{"compound": "distrontium copper trioxide", "space_group": "Immm", "system": "on the lattice of Sr2PdO3", "experiment": "unstrained Sr2CuO3 (Immm): optical gap = 1.5 eV (roughly, the absorption edge, at an unstated temperature)", "method": "DFT (r2SCAN)", "calculated band gap Eg [eV]": 0.0}
{"compound": "Ga6PAs5", "space_group": "P3m1", "method": "DFT (r2SCAN)", "calculated band gap Eg [eV]": 1.0}
{"compound": "Sn5Si7", "space_group": "P3m1", "system": "+1.6% biaxial strain in the (10-10) plane", "method": "hybrid DFT (HSE06)", "calculated band gap Eg [eV]": 0.2}
{"compound": "ordered Ba0.5Sr0.5TiO3", "space_group": "R3m", "experiment": "Ba0.5Sr0.5TiO3 (alloy, Pm-3m): optical gap = 3.96 eV (film)", "method": "PBEsol+SOC", "calculated band gap Eg [eV]": 2.1}
{"compound": "ordered ZnS0.4Se0.4Te0.2", "space_group": "R3m", "system": "+1.6% biaxial strain in the (0001) plane, other dimensions held", "method": "DFT (PBEsol)", "calculated band gap Eg [eV]": 0.3}
{"compound": "lutetium orthotantalate", "space_group": "P-4m2", "method": "HSE06@PBE", "calculated band gap Eg [eV]": 4.5}
{"compound": "tantalum(V) oxide", "space_group": "Cmmm", "system": "-1% biaxial strain in the (001) plane", "experiment": "unstrained Ta2O5 (phase not stated): band gap = 4.2 eV (300 K)", "method": "rev-vdW-DF2", "calculated band gap Eg [eV]": 2.2}
{"compound": "Li4SrSe2I2", "space_group": "P4/mmm", "system": "+1.5% shear strain between [001] and [100]", "method": "HSE06@PBE", "calculated band gap Eg [eV]": 3.1}
{"compound": "PtAu", "space_group": "P4/mmm", "system": "+0.5% biaxial strain in the (110) plane", "experiment": "unstrained Au0.5Pt0.5 (alloy): band gap = 0 eV (metallic, no gap)", "method": "r²SCAN+rVV10", "calculated band gap Eg [eV]": 0.0}
{"compound": "CdZnS2", "space_group": "P3m1", "system": "-1% uniaxial strain along [0001]", "method": "DFT (PBEsol)", "calculated band gap Eg [eV]": 1.4}
{"compound": "ZrSSe", "space_group": "P63mc", "experiment": "ZrSSe (alloy, P-3m1): band gap = 1.32 eV (optical absorption)", "method": "r²SCAN+D3(BJ)", "calculated band gap Eg [eV]": 1.0}
{"compound": "Ag5Ti2F13", "space_group": "C2/m", "method": "hybrid DFT (HSE06)", "calculated band gap Eg [eV]": 3.6}
{"compound": "B3 beryllium sulphide", "system": "-3% uniaxial strain along [001]", "experiment": "unstrained BeS (F-43m): band gap = 5.5 eV", "method": "GW (G0W0@LDA)", "calculated band gap Eg [eV]": 4.2}
{"compound": "In2GaSb3", "space_group": "P3m1", "system": "-3% uniaxial strain along [0001], other dimensions held", "method": "DFT (PBEsol)", "calculated band gap Eg [eV]": 0.0}
{"compound": "ordered In0.5Ga0.5P0.75Sb0.25", "space_group": "Amm2", "system": "-0.8% uniaxial strain along [100]", "method": "DFT (LDA)", "calculated band gap Eg [eV]": 0.0}
{"compound": "gallium(III) phosphide", "system": "freestanding sheet", "method": "HSEsol", "calculated band gap Eg [eV]": 0.0}
{"compound": "HfZr3S8", "space_group": "P-4m2", "method": "vdW-DF-cx", "calculated band gap Eg [eV]": 0.8}
{"compound": "AlBNP", "space_group": "P-6m2", "system": "-1.6% biaxial strain in the (0001) plane", "method": "PBE+D3(BJ)", "calculated band gap Eg [eV]": 0.6}
{"compound": "BaPCl", "space_group": "Cc", "system": "-1% biaxial strain in the (001) plane", "method": "DFT (PBE)", "calculated band gap Eg [eV]": 0.7}
{"compound": "Mg2CrB6", "space_group": "P6/mmm", "method": "DFT (PBEsol)", "calculated band gap Eg [eV]": 0.0}
{"compound": "Si2CO6", "space_group": "C222", "system": "at 5 GPa", "method": "HSE06@PBE", "calculated band gap Eg [eV]": 8.0}
{"compound": "magnesium metagermanate", "space_group": "R32", "system": "at 2 GPa", "experiment": "MgGeO3 (Pbca) at ambient pressure: optical gap = 5.68 eV (polycrystal, 295 K, diffuse reflectance)", "method": "HSE06@PBE", "calculated band gap Eg [eV]": 4.6}
{"compound": "wurtzite cadmium(II) selenide", "experiment": "band gap = 1.74 eV (hexagonal)", "method": "GW (G0W0@PBE)", "calculated band gap Eg [eV]": 1.2}
{"compound": "TaNbV3Mn", "space_group": "R3m", "system": "+1% biaxial strain in the (0001) plane", "method": "WC", "calculated band gap Eg [eV]": 0.0}